First-principles data

BaCa2Zn2Ga2 (space group R-3m), (11-20) surface, 11.4 Å film | DFT-r2SCAN | work function φ 3.18 eV
manganese aluminum germanide (100) (space group Pnma), film thickness 9.3 Å | DFT-r2SCAN | work function φ 4.38 eV
Al$_{2}$AuBaGe (space group I4mm) | DFT-r2SCAN | a 4.444 Å | c 11.37 Å
RhCoBaGe$_{2}$ (100) (space group I$\bar{4}$m2), film thickness 4.1 Å | DFT-r2SCAN | surface energy σ 1.24 J/m^2
La5YAs6 (space group C2/m) | DFT-PBEsol | V/N 27.7 A^3/atom
ordered In$_{0.5}$Ga$_{0.5}$S$_{0.5}$Te$_{0.5}$ (space group R3m), sheet, N = 3 layers | rVV10 (remark: doubtful: the gap is so narrow that the bands may be inverted) | effective mass of electrons 0.15 m0
antiperovskite tetramanganese nitride (space group Pm$\bar{3}$m) | DFT-PBEsol (remark: doubtful) | V/N 10.0 A^3/atom; vs experimental value: volume = 11.57 Å³/atom (diffraction)
HT-TiPtGe (space group Pnma) | DFT-r2SCAN | calculated E$_{g}$ 0.00 eV
Ni$_{3}$CoY$_{2}$Si$_{2}$Ge$_{2}$ (space group I2$_{1}$2$_{1}$2$_{1}$) | DFT-PBEsol | magnetic moment per atom 0.05 μ_B/atom
NbW6Mo5 (space group Immm), neutral H interstitial, 24-atom cell | DFT-r2SCAN | N(E) within ~0.4 eV of E$_{F}$ 0.443 states/eV per atom
tin(II) oxide (space group Pca2$_{1}$), sheet, N = 2 layers | vdW-DF | VBM depth below vacuum 4.95 eV; vs experimental value: SnO (P4/nmm): ionisation energy = 4.65 eV (film, p-type, measured in air, photoelectron spectroscopy in air)
Zn$_{2}$HgS$_{3}$ (010) (space group Cmc2$_{1}$), film thickness 10.2 Å | DFT-r2SCAN | VBM depth below vacuum 5.86 eV
rutile MoO2 (space group P42/mnm), (101) surface, 10.4 Å film | DFT-PBEsol (remark: doubtful: differences from other cells or methods may come from unequal k-meshes, smearings or other settings) | largest on-site spin moment 1.164 μB
In4PAsSb2 (space group P3m1), (11-20) surface, 6.6 Å film | HISS+SOC | VBM depth below vacuum 5.47 eV
ordered SnW$_{0.5}$Mo$_{0.5}$S$_{4}$ (space group P3m1), antimony-on-sulfur substitution (Sb$_{S}$) (site 5 of 8), 1 out of 32 | r2SCAN+D3(BJ) (remark: doubtful) | c 24.45 Å
Y$_{2}$Ge (space group P31m) | MS-PBEl | N(E) within ~0.4 eV of E$_{F}$ 1.154 states/eV per atom